Computed values

Calculations on Al₅P₂As₃ [Imm2, No. 44] (on the lattice of Ga5P2As3) with GGA-PBEsol (remark: doubtful) yield an effective mass of electrons of 0.33 m₀. With PBEsol+SOC, we obtain for TaNbC2 [P-6m2] (on the lattice of TaNbN2) a density of states within about 0.2 eV of the Fermi energy of 0.717 states/eV per atom and a mean carrier speed at the Fermi energy of 3.877 10⁵ m/s. Calculations on Sn₂AuSb₂ [C222, No. 21] (-1.5% uniaxial strain along [100]) with GGA-PBEsol yield a V/N of 25 Å³/atom. Calculations on InGaBi₂O₆ [P-6m2, No. 187] with GGA-PBEsol yield a calculated lowest direct band-gap energy E_dir of 1.900 eV. Calculations on AgNaO [P4/mmm] (at 2.5 GPa) with PBE+D3(BJ) (remark: doubtful) yield a density of states within about 0.2 eV of the Fermi energy of 0.058 states/eV per atom. Calculations on Ni4PtGe [P-6m2] with MACE-MPA-0 (machine-learned potential) yield a heat of formation of -0.1 eV atom⁻¹. With HSE06@PBE, we obtain for Ge₄SSe₃ [Pm, No. 6] a calculated energy gap of 1.3 eV. Experiment gives GeS0.25Se0.75 (alloy, Pnma) a band gap of 1.27 eV (nanostructure, diffuse reflectance). Calculations on MnCo3 [Pm-3m] with r²SCAN+rVV10 yield a V/N of 12 Å³/atom. With GGA-PBEsol, we obtain for HgCdAsBr [R3m, No. 160] a V/N of 31 Å³/atom. With GGA-PBE, we obtain for Hf₃TiO₈ [C2/m, No. 12] a lowest optical-branch frequency at the BZ center (negative for an imaginary mode) of 61.97 cm^-1 and an average ε∞ of 5.370. Calculations on HfSi₃CGe₃ [Pmm2, No. 25] (-2% biaxial strain in the (100) plane) with GGA-PBEsol yield a strain-induced change in total energy of 8.214 meV atom⁻¹ and a mean in-plane normal stress in the tension-positive convention of -3.379 GPa. With r²SCAN+rVV10, we obtain for NaSb [P2₁/c, No. 14] a calculated energy gap of 0.7 eV. When NaSb (P21/c) is measured, the band gap is 0.8 eV (monoclinic, approximate). With GGA-PBEsol, we obtain for TaMoCSn [Pmm2, No. 25] a D_calc of 9.593 g/cc, a mean nearest-neighbour (NN) spacing of 2.195 Å, a lattice constant a of 3.023 Å, a unit-cell parameter b of 3.165 Å, a unit cell dimension c of 7.375 Å and an average Ta-site bond length (4 nearest neighbors) of 2.759 Å. Calculations on NbKO₃ [Amm2, No. 38] (started as Pm) with GGA-PBEsol (remark: doubtful: it includes the strain energy of another functional's geometry) yield a relative total energy (R3m phase taken as zero) of 0.51 meV atom⁻¹. With PET-OMat-S+D3(BJ) (machine-learned potential), we obtain for FeTeS [Pmn2₁, No. 31] (+6.75% shear strain between [001] and [100]) (remark: without LO-TO splitting) a highest optical phonon frequency at Γ of 356 cm^-1. Calculations on arsenopyrite FeAsS with HSE yield a calculated energy gap of 1.4 eV. Measurements on it find a band gap of 0.78 eV.